According to AM05, Co2Pt3PdSi3 [Amm2] (remark: doubtful: it includes the strain energy of another functional's geometry) has a ΔH_f of -0.49 eV atom⁻¹.

At the PBE+D3(BJ) level, CuSn3O4 [No. 99] (remark: not the ground state) shows a V/N of 17.0 A^3/atom.

According to LDA, ordered Ga1.5Al0.5O3 [No. 8] has a CBM effective mass of 0.27 m0.

According to PBEsol, TiBiFe2O6 [No. 146] has a V/N of 11.3 A^3/atom.

According to PBEsol0, Pb2ZrTiO6 [No. 25] (-4.5% uniaxial strain along [010]) has a computed smallest valence-to-conduction band gap at the same k-point of 4.248 eV.

According to PBEsol, Mg3F2Br4 [No. 139] (+2.4% biaxial strain in the (001) plane) has a V/N of 26.2 A^3/atom.

Experiment gives ZnSe (F-43m) a shear modulus of 29.1 GPa. Experiment gives ZnSe (cubic, F-43m) a Young's modulus of 67.2 GPa. According to PBEsol, wurtzite ZnSe [P63mc] has a G_Hill of 28.18 GPa, a Hill Young's modulus E_H of 73.87 GPa, an elastic stiffness c11 of 104.9 GPa, an elastic stiffness c12 of 49.81 GPa and an elastic stiffness c13 of 37.99 GPa.

As measured, AlSb (zincblende, F-43m) has an electron mass of 0.39 m_e. At the LDA level, wurtzite AlSb [P63mc] shows a CBM effective mass of 0.15 m0.

According to HSE06@PBE, Sn2GeSiO8 [No. 65] has a computed bandgap energy of 2.88 eV.

At the revPBE level, Sc2In2AlN5 [No. 160] (remark: doubtful: it includes the strain energy of another functional's geometry) shows a ΔH_f of -0.83 eV atom⁻¹.

At the PET-OMat-S (machine-learned potential) level, a sheet of Mn2VSbTe5 (+1% biaxial strain in its plane) shows an E_strained − E_unstrained of 1.056 meV atom⁻¹ and an average in-plane stress (tensile positive) of 1.055 N/m.

According to HSE06@PBE, KBiAlTaO6 [No. 99] has a computed bandgap energy of 3.95 eV.

According to WC, ThB6 [Pm-3m] (+1.6% biaxial strain in the (001) plane) has an average DOS within approximately ±0.2 eV of the Fermi level of 0.239 states/eV per atom.

According to PBEsol, ordered Sn0.25Si0.75C [No. 215] has a ΔH_f of 0.07 eV atom⁻¹.

At the PBEsol level, Ta5TiC3Si3 [No. 8] shows a V/N of 13.6 A^3/atom.

At the r²SCAN level, Sc3Y3AlN7 [Cm] shows a V/N of 12.5 A^3/atom.

According to MACE-MPA-0 (machine-learned potential), Sr2TaSnO6 [No. 123] has a ΔH_f of -2.68 eV atom⁻¹.

According to HSE06@PBE, BiSbS3 [Cm] has a computed smallest valence-to-conduction band gap at the same k-point of 1.188 eV.

Measurements on unstrained Y2O3 (Ia-3) find a volume of 15.07 Å³/atom (298 K, diffraction). According to PET-OMat-S (machine-learned potential), A-type Y2O3 [No. 164] (+0.5% biaxial strain in the (0001) plane) has a V/N of 13.8 A^3/atom.

According to PBE, HfSnSe4 [No. 123] (on the lattice of HfVSe4) has a computed bandgap energy of 0.00 eV.

At the PBEsol level, SiGe [Cm] shows a shortest Ge–neighbor distance in the first coordination shell of 2.398 Å and a longest Ge bond length in the first coordination shell of 2.459 Å.

According to PET-OMAD-S (machine-learned potential), Y3Sc2InN6 [No. 156] has a ΔH_f of -1.57 eV atom⁻¹.

At the PBEsol level, MgSiO3 [R3c] (-2.4% uniaxial strain along [1-100], other dimensions held) (remark: doubtful) shows an E_strained − E_unstrained of 7.488 meV atom⁻¹.

According to PBEsol, Sc2AgTiN4 [No. 187] (-1.5% biaxial strain in the (0001) plane) has a computed bandgap energy of 0.00 eV.

At the r²SCAN level, ordered Zr0.5Ti0.5N [No. 187] (started as P3m1) shows an average DOS within approximately ±0.2 eV of the Fermi level of 0.278 states/eV per atom and a total energy with respect to the P-6m2 structure of 0.00 meV atom⁻¹.

At the PBEsol level, CdHgSTe [No. 160] (at 0.5 GPa) shows a computed bandgap energy of 0.00 eV.

At the LDA level, PdAl2 [No. 225] shows an average DOS within approximately ±0.2 eV of the Fermi level of 0.391 states/eV per atom and a mean Fermi velocity ⟨v_F⟩ of 10.48 10⁵ m/s.

According to PBEsol, ordered W0.25Mo0.75N [No. 186] (-2% biaxial strain in the (0001) plane) has a computed bandgap energy of 0.00 eV.

Measurements on Ge0.875Sn0.125 (alloy, diamond cubic, biaxially strained, Fd-3m) find a highest zone-centre phonon of 295 cm⁻¹ (film, 125 K, Raman spectroscopy). At the PBEsol level, ordered Ge0.875Sn0.125 [No. 156] (remark: without LO-TO splitting) shows a highest phonon wavenumber at q = 0 (without LO–TO splitting) of 275 cm-1.

According to PBEsol, a two-dimensional structure of SnSSe has a ΔH_f of -0.36 eV atom⁻¹.

According to SevenNet-0 (machine-learned potential), YScB2N4 [No. 8] has a min. optical phonon freq. at Γ (imag. as negative) of 82.47 cm-1.

According to PBEsol, Re3Fe3Pt2 [No. 38] (-4.5% uniaxial strain along [001]) has a V/N of 13.0 A^3/atom.